First-principles data

A (001) slab of YZn₂Sn₂ [Cmcm, no. 63] (8.6 Å thick) was studied in DFT (LDA) (remark: doubtful: it includes the strain energy of another functional's geometry), where its E_surf equals 1.22 J m⁻².
Within r2SCAN+D3(BJ), orthorhombic SiSe2 [Ibam] is found to have a lattice parameter a of 5.938 Å, a length of lattice vector b of 9.704 Å and a lattice constant c of 5.840 Å. When SiSe2 (Ibam) is measured, a = 5.76, b = 6.03, c = 9.76 Å (diffraction, on the paper's own axes).
Within optPBE-vdW, zinc on the indium site in antiperovskite Ni₃InN (1-in-8 replacement) is found to have a substitutional energy of -0.29 eV.
Sc substituting for Hf in Hf2Mn3Ga [R-3m] (1 in 8) was studied in hybrid DFT (HSE06), where its substitutional energy equals 0.21 eV.
Within BEEF-vdW, Cd₃Hg₂SeTe₄ [R3m, no. 160] (remark: doubtful: it includes the strain energy of another functional's geometry) is found to have a ΔEf of -0.28 eV/atom.
A (101̄1) slab of GaSb [R3̄m, no. 166] (11.1 Å thick) was studied in PET-MAD-S 1.6 (machine-learned potential), where its E_surf equals 1.01 J m⁻².
Within SOGGA, platinum on the iridium site in Mg₅IrPd₄ [P4/mmm, no. 123] (1-in-4 replacement) is found to have a DOS within ~0.4 eV of EF of 0.297 states/eV per atom.
Within r2SCAN+D3(BJ)-ATM, a (112̄0) slab of Ca₅Mg [P6̄m2, no. 187] (5.7 Å thick) is found to have a DOS within ~0.2 eV of EF of 1.346 states/eV per atom.
A (100) slab of Mn₂Co₃Al [Cmmm, no. 65] (7.9 Å thick) was studied in HISS, where its DOS within ~0.2 eV of EF equals 0.207 states/eV per atom, its spin polarization P close to the Fermi level equals 24.11 % and its largest single-site spin moment (m_max) equals 4.004 μ_B.
W₂IrPt [P4/mmm, no. 123] was studied in DFT (LDA) (remark: doubtful: it includes the strain energy of another functional's geometry), where its ΔEf equals -0.27 eV/atom.
Heusler DyPd₂In was studied in DFT (r2SCAN), where its atomic volume equals 19.3 Å^3/atom. When it is measured, the volume is 18.97 Å³/atom (diffraction).
ordered Sb₈Te₀.₅Se₂.₅ [P2/m, no. 10] was studied in hybrid DFT (HSE06), where its theoretical bandgap energy equals 0.00 eV.